ordered W<sub>0.25</sub>Mo<sub>0.75</sub>S<sub>2</sub> (space group Imm2, #44) | GLLB-SC | direction-averaged hole mass m<sub>h</sub> (harmonic mean) 0.690 m0
high cristobalite (SiO<sub>2</sub>), +1.2% uniaxial strain along [001] | r2SCAN meta-GGA (remark: doubtful) | direction-averaged hole mass m<sub>h</sub> (harmonic mean) 1.412 m0
Pb<sub>3</sub>GeSSe<sub>2</sub>Te, 2D form | DFT (PBEsol) | direction-averaged hole mass m<sub>h</sub> (harmonic mean) 0.186 m0
In<sub>2</sub>Al<sub>3</sub>BN<sub>6</sub> (space group P3m1, #156) | r2SCAN meta-GGA | direction-averaged hole mass m<sub>h</sub> (harmonic mean) 0.651 m0
Zn<sub>6</sub>SSe<sub>3</sub>Te<sub>2</sub> (space group P3m1, #156), at 3 GPa | DFT (PBE) | direction-averaged hole mass m<sub>h</sub> (harmonic mean) 0.237 m0
CaMg<sub>2</sub>Bi<sub>2</sub> (space group P-3m1, #164), +1% biaxial strain in the (0001) plane, other dimensions held | PBE+D3(BJ) | direction-averaged hole mass m<sub>h</sub> (harmonic mean) 0.096 m0 | ΔE vs. the undeformed cell 1.870 meV atom⁻¹ | mean in-plane normal stress in the tension-positive convention 0.986 GPa; vs measured: unstrained CaMg2Bi2 (P-3m1): hole mass 0.46 m_e (single crystal, density-of-states mass from room-temperature Seebeck and Hall data)
wurtzite BN, +3% uniaxial strain along [0001], other dimensions held | PBEsol+D3(BJ) | direction-averaged hole mass m<sub>h</sub> (harmonic mean) 0.687 m0 | ΔE vs. the undeformed cell 15.92 meV atom⁻¹ | uniaxial stress (tension positive) 28.91 GPa
defect chalcopyrite HgGa2S4 (space group I-4), +2% uniaxial strain along [001], other dimensions held | DFT (PBE) | direction-averaged hole mass m<sub>h</sub> (harmonic mean) 0.448 m0 | ΔE vs. the undeformed cell 1.368 meV atom⁻¹ | uniaxial stress (tension positive) 1.075 GPa
NaLaZr2O6 (space group P4/mmm) | DFT (PBE) (remark: doubtful) | direction-averaged hole mass m<sub>h</sub> (harmonic mean) 1.472 m0
MoSSe (space group P3m1, #156), -0.75% biaxial strain in the (0001) plane | GFN1-xTB (tight binding) (remark: doubtful: it relaxed to a cell whose proportions differ from the given one's by over 8%) | direction-averaged hole mass m<sub>h</sub> (harmonic mean) 1.425 m0 | ΔE vs. the undeformed cell 1.136 meV atom⁻¹ | mean in-plane normal stress in the tension-positive convention -1.294 GPa
ordered Al<sub>0.25</sub>In<sub>0.75</sub>P (space group P-43m, #215), on the lattice of AlIn3As4 | DFT (PBEsol) | direction-averaged hole mass m<sub>h</sub> (harmonic mean) 0.091 m0
ScGa<sub>2</sub>Al<sub>3</sub>N<sub>6</sub> (space group Cm, #8) | DFT (PBEsol) (remark: doubtful) | direction-averaged hole mass m<sub>h</sub> (harmonic mean) 2.212 m0
ordered SrHf<sub>0.5</sub>Zr<sub>0.5</sub>O<sub>3</sub> (space group P4/m, #83) | DFT (PBE) | direction-averaged hole mass m<sub>h</sub> (harmonic mean) 1.276 m0
ZrSn4S8Se2 (space group P3m1), +1.5% biaxial strain in the (0001) plane | DFT-LDA | direction-averaged hole mass m<sub>h</sub> (harmonic mean) 0.554 m0
monoclinic HfO<sub>2</sub>, -3% biaxial strain in the (010) plane | WC | direction-averaged hole mass m<sub>h</sub> (harmonic mean) 1.429 m0
Ga2Al5BN8 (space group P3m1) | PW91 | direction-averaged hole mass m<sub>h</sub> (harmonic mean) 0.723 m0